DFT results

| Crystal | Space group | System | Theory | Remark | Result | experiment |
|---|---|---|---|---|---|---|
| Sc4S3 | Pm-3m | - | DFT-r2SCAN | - | total magnetic moment per atom 0.00 Bohr magnetons per atom | - |
| TaLaSi₃ | P6₃/mmc | temperature: 1600 | PET-MAD, by classical dynamics | - | linear thermal expansivity α averaged over 300–1600 K in MD with a foundation potential 10.5 10⁻⁶/K | - |
| GaSb | - | gap: G0W0, wavelength: 365, period: 100, width: 30, height: 150 | Meep, on r2SCAN+rVV10 with the gap of G0W0 from r2SCAN | - | polarization contrast ratio of the wire grid at a wavelength of 365 nm 35.4 dB; TM transmittance of the wire grid at 365 nm 60 % | - |
| CuRbO₂ | Cmcm | - | DD-r2SCANH with spin-orbit coupling | - | theoretical VBM–CBM gap 4.34 eV | - |
| PbPr2S4 | I-42d | - | r2SCAN+rVV10 | - | modulus of rigidity (G) 37 GPa; elastic modulus (E) 95 GPa | - |
| Th₂Ge | I4/mcm | - | r2SCAN, intrinsic part, bands filled at 300 K | - | σSH (r2SCAN, spin ∥ spin current) 230 ħ/e S/cm; spin-Hall conductivity (SHC) at the r²SCAN level -327 ħ/e S/cm | - |
| ZnLa₂O₄ | P4₂/ncm | - | DFT-HSE06 | - | theoretical direct gap Eg^dir 3.10 eV | - |
| TbTeBr | Pmmn | - | Meep, on r2SCAN with the gap of HSE06 | - | wire-grid extinction ratio (ER) at λ = 193 nm 36.0 dB; transmission of the wire grid at 193 nm 27 % | - |
| Li2O | Fm-3m | - | r2SCANh | without LO-TO splitting | highest-frequency Γ mode without LO–TO splitting 551 cm-1 | highest zone-centre phonon 520 cm⁻¹ (antifluorite, powder, Raman spectroscopy) |
| AlSe | P6₃/mmc | - | rev-vdW-DF2 | - | total magnetic moment per atom 0.00 Bohr magnetons per atom | - |
| AlYO₃ perovskite | - | - | r2SCAN0 | - | V/N 10.0 A^3/atom | AlYO3 (P63/mmc): volume 12.34 Å³/atom (diffraction) |
| alpha-MoSi₂ | I4/mmm | - | linear response in r2SCAN | - | EPC constant λ 0.09 | - |
| AgNO₃ | R3m | - | r2SCANh | - | theoretical direct gap Eg^dir 3.82 eV; theoretical band gap including spin-orbit coupling 3.10 eV; ρ 4.61 g/cm³; formation energy ΔEcp relative to the most competing phases 21 meV per atom | AgNO3 (Pbca): density 4.352 g/cm³ (292 K) |
| Li2SeO4 | R-3 | temperature: 300, mass of: Li, mass: 79.0 | Boltzmann equation in r2SCAN, with Li's mass set to 79 | - | orientation-averaged phonon thermal conductivity at 300 K from the Boltzmann transport equation using r²SCAN and a modified mass for one element 2.49 W m-1 K-1; largest eigenvalue of κ_lat (r2SCAN, phonon BTE, T = 300 K, one element's mass altered) 3.33 W m-1 K-1; r2SCAN BTE phonon thermal conductivity κph in the direction of poorest heat conduction at 300 K, with one element assigned a different mass 2.07 W m-1 K-1; ratio of κph along the most conductive direction to that along the least conductive at 300 K with one element assigned a different mass (Boltzmann transport, r²SCAN meta-GGA) 1.61; orientationally averaged lattice thermal conductivity κl at 300 K with monoisotopic elements and mass substitution on one species (Peierls–Boltzmann equation, r2SCAN) 2.52 W m-1 K-1; r²SCAN BTE mode-averaged phonon linewidth normalized by frequency at 300 K with mass substitution on one element 2.97 % | - |
| Ba4Nb2O9 | P63/m | - | r2SCANh, of the electrons alone, at long wavelengths | - | optical birefringence 0.106; refraction index 1.900 | - |
| Al₃Zr₅ | I4/mcm | - | DFT-r2SCAN | - | formation enthalpy -0.43 eV atom⁻¹ | formation enthalpy -384 kJ/mol (Knudsen effusion) |
| Cd₂SiO₄ | R3̄ | - | harmonic phonons in HSE06 (as a correction to r2SCAN's) | relaxed again to a volume 9% larger than its try's | average phonon frequency (HSE06) 387 cm-1; vibrational zero-point energy (ZPE) with the HSE06 hybrid functional 72.0 meV per atom; HSE06-calculated lowest vibrational frequency among modes that double the unit cell (negative for an unstable mode) 27 cm-1; phonon ω_max (HSE06) 984 cm-1; rms vibrational amplitude of oxygen along a single axis at 0 K with the HSE06 hybrid functional 0.0625 Å; HSE06-calculated mean force constant of the oxygen sublattice 280 N/m | - |
| CaBi2Te4 | R-3m | temperature: 600, bands: hse06, doping: 21 | Boltzmann transport in two models of scattering (r2SCAN's bands fitted to HSE06's, with spin-orbit coupling) | - | two-signed Seebeck coefficient S (T = 600 K) -19 μV K⁻¹ | - |
| GaMg₂AgTe₄ | Pmn2₁ | temperature: 300 | r2SCAN+rVV10 | - | maximum directional lattice thermal conductivity at 300 K from the Boltzmann transport equation with r2SCAN 2.17 W m-1 K-1; isotropic average of the lattice thermal conductivity tensor at 300 K without isotopic disorder (phonon Boltzmann equation, r2SCAN meta-GGA) 2.01 W m-1 K-1; four-phonon scattering fraction for heat-carrying modes at 300 K from the Boltzmann transport equation with r2SCAN 23.3 %; MFP below which phonons contribute 50% of κ_lat at 300 K (r²SCAN, BTE) 75.9 nm; κ_lat along the a axis at 300 K from the phonon Boltzmann equation in r2SCAN 1.94 W m-1 K-1; phonon thermal conductivity along b at 300 K from r²SCAN Boltzmann transport calculations 1.84 W m-1 K-1 | - |
| Ca₃Se₂S | Cc | - | r2SCAN+rVV10 | - | κ_lat along the a axis at 300 K from the phonon Boltzmann equation in r2SCAN 3.08 W m-1 K-1; phonon thermal conductivity along b at 300 K from r²SCAN Boltzmann transport calculations 2.69 W m-1 K-1; c-axis κ_lat at 300 K from first-principles Boltzmann transport (r²SCAN) 3.09 W m-1 K-1; MFP below which phonons contribute 50% of κ_lat at 300 K (r²SCAN, BTE) 16.1 nm; isotropic average of the lattice thermal conductivity tensor at 300 K without isotopic disorder (phonon Boltzmann equation, r2SCAN meta-GGA) 2.97 W m-1 K-1; four-phonon scattering fraction for heat-carrying modes at 300 K from the Boltzmann transport equation with r2SCAN 9.2 % | - |
| AlAs | - | - | AMSET without the carriers' screening of phonons (r2SCAN's bands fitted to HSE06's, with spin-orbit coupling) | - | polar optical phonon (POP) fraction of intrinsic electron scattering at 600 K 86 %; ratio of the maximum n-type power factor along the best axis to the worst-axis power factor at the same carrier concentration (AMSET, 600 K) 1.0; maximum n-type power factor along the best axis at 600 K (AMSET) 26.2 μW/(cm K²); σ (AMSET, ne = 10¹⁹ cm⁻³, T = 600 K) 124 S/cm; AMSET carrier mobility at an n-type doping level of 10¹⁹ cm⁻³ and T = 600 K 77 cm² V⁻¹ s⁻¹ | - |
| Fe₇Mn₆ | I4/mmm | - | DFT-r2SCAN | - | redness minus yellowness (a* − b*) 3.1 | - |
| PtY₂Se | Cmcm | - | Boltzmann equation in r2SCAN | without scattering by electrons; metallic, and in good metals electrons carry most of the heat; the lattice part leaves out scattering by electrons, so may be too high | ratio of largest to smallest principal lattice thermal conductivity at 300 K from the phonon Boltzmann equation at the r²SCAN level 2.33; lowest principal lattice thermal conductivity at 300 K from the phonon Boltzmann equation with r2SCAN force constants 2.33 W m-1 K-1; isotropic average of the lattice thermal conductivity tensor at 300 K (Boltzmann transport, r2SCAN meta-GGA) 4.30 W m-1 K-1 | - |
| spinel In₂CdO₄ | Fd3̄m | - | DFT-HSE06 | - | theoretical direct gap Eg^dir 2.61 eV | - |